Simulation summary

Within r2SCAN, Na11Te4F3 in I-4m2 is found to have a static k value of 9.4.
vacancy-ordered double perovskite cesium hexachlorotellurate(IV) was studied in r2SCAN+rVV10, where its orientation-averaged dn/dp equals 56.60 10⁻³ per GPa, its maximum stress-optic coefficient equals 20.9 per TPa, its maximum acousto-optic figure of merit M_2 for longitudinal waves equals 63.43 10⁻¹⁵ s³/kg and its largest Brillouin scattering figure of merit n⁷p²/ρv equals 589.9 10⁻⁹ m² s/kg.
GeB4O7 in Pmn21 was studied in r2SCAN, where its E_form equals -2.31 eV/atom.
Within LDA, cobalt ditelluride in Pnnm is found to have a calculated density of 8.49 g cm⁻³ and a D(E_F) of 0.89 per eV per atom. Experiment gives it a density of 8 g/cm³ (marcasite, from X-ray cell).
LaAcBr6 in P-6 was studied in r2SCAN+rVV10, where its calculated density equals 5.46 g cm⁻³, its formation energy ΔE_cp relative to the most competing phases equals 3 meV per atom and its E_coh equals 4.46 eV/atom.
SrGeO3 in Pm-3m was studied in DD-r2SCANH with spin-orbit coupling, where its calculated bandgap energy equals 3.14 eV. In the lab, it shows a band gap of 2.7 eV (cubic perovskite).
Within HSE06+D3, C2N4S2 in C2/m is found to have an E_form of 0.39 eV/atom.
Tl4(OH)Cl3 in R3 was studied in vdW-DF-cx, where its atomic volume equals 26.2 A^3/atom.
Within r2SCAN+rVV10, NaSr4 in P6_3/mmc is found to have an atomic volume of 52.9 A^3/atom.
MgSc2O4 in R3m was studied in r2SCAN, where its E_form equals -3.54 eV/atom.
Within r2SCAN, ScZrN2 in R-3m is found to have a lowest plasma energy E_p over electric-field directions of 6.32 eV, a solar absorptance α_s (flat surface) of 30 %, a −ε′/ε″ (633 nm) of 4.09, a reflectivity R(λ = 633 nm) of 83 %, a T_vis (daylight, 10 nm thick film) of 90 % and a polarization-dependent reflectance difference (633 nm) of 13 points.
Within r2SCAN, Pt2In3Al in Pn-3m is found to have a net spin moment of 0.00 Bohr magnetons per atom.
Li2BeSiTe4 in I-4 was studied in r2SCAN, where its E_form equals -0.61 eV/atom.
Ba3UO6 in R-3 (temperature: 300) was studied in Boltzmann equation in PET-OMat, on a structure that the potential relaxed and DFT didn't, where its average phonon thermal conductivity at room temperature from Boltzmann transport with an ML potential equals 3.15 W/m·K, its phonon thermal conductivity in the direction of highest conductivity at room temperature from Boltzmann transport calculations with an ML potential equals 3.31 W/m·K, its lowest directional lattice thermal conductivity at room temperature from the Boltzmann transport equation with a machine-learning interatomic potential equals 2.82 W/m·K, its lattice thermal conductivity anisotropy ratio κ_max/κ_min at room temperature (BTE, machine-learned potential) equals 1.17, its mean lattice contribution to the thermal conductivity at room temperature with all elements monoisotopic (Boltzmann equation, machine-learnt potential) equals 3.15 W/m·K and its mean frequency-normalised phonon linewidth at room temperature from MLIP-based Boltzmann transport equals 3.2 %.
Within r2SCAN, TiP-type HfAs is found to have a calculated bandgap energy of 0.00 eV.
Within DD-RSH-CAM with spin-orbit coupling, zinc-blende ZnSe is found to have a calculated bandgap energy of 2.91 eV. When it is measured, the band gap is 2.7 eV (bulk).